When hexagonal Ag4NCl in P-6m2 is calculated with rev-vdW-DF2, the density of states within about 0.2 eV of the Fermi level is 0.236 states/eV per atom.
We ran PET-OMat-S (machine-learned potential) on hexagonal zinc sulfide in P6_3mc (biaxially strained by -1% in the (0001) plane) and found that its volume is 19.9 Å³/atom. Experiment gives unstrained ZnS (16-layer polytype, P63mc) a volume of 19.78 Å³/atom (diffraction).